First-principles data

In the lab, MgTe (P63mc) shows a volume of 33.00 Å³/atom (diffraction). Within r2SCAN+D3(BJ), MgTe (P-3m1) is found to have a volume of 32.8 Å³ per atom.
Within M08-HX, spinel ZnGa2O4 (Fd-3m) ((001)-plane biaxial strain: +1.5%, cell clamped out of plane) is found to have a calculated band gap of 7.71 eV.
Within LDA, intermetallic MnFe3PdPt5 (Pmm2) (remark: not the ground state; doubtful: it includes the strain energy of another functional's geometry) is found to have an energy of formation of -0.10 eV per atom.
Within HSE06, cesium lithium chromium hydride (Cs2LiCrH6) (P-3m1) (ferromagnetic configuration) is found to have a net moment of 0.30 μB per atom.
MgZn3S2Se2 (Pmm2) (using the CdZn3S2Se2 cell parameters) was studied in PBEsol, where its shear modulus (Hill average) equals 26.24 GPa, its Young's modulus (Hill average) equals 68.75 GPa, its Poisson's ratio (Hill average) equals 0.310, its longitudinal speed of sound in a polycrystal equals 4.780 km/s and its transverse speed of sound in a polycrystal equals 2.509 km/s.
Within PBEsol, intermetallic FeNi9Zn2 (P4/mmm) (at 2.5 GPa) is found to have a volume of 10.6 Å³ per atom.
Within PBEsol, lutetium titanium iron nitride (LuTi2FeN) (P4/mmm) (at 3 GPa) is found to have a density of states within about 0.2 eV of the Fermi level of 1.075 states/eV per atom, a spin polarisation near the Fermi level of -2.54 % and a largest spin moment on one atom of 2.183 μB.
Within PBEsol, Ge4SiC (P3m1) ((0001) plane strained biaxially by -2%) is found to have a density of states within about 0.2 eV of the Fermi level of 0.217 states/eV per atom, an energy relative to the unstrained cell of 8.510 meV/atom and a mean in-plane stress, positive in tension of -3.386 GPa.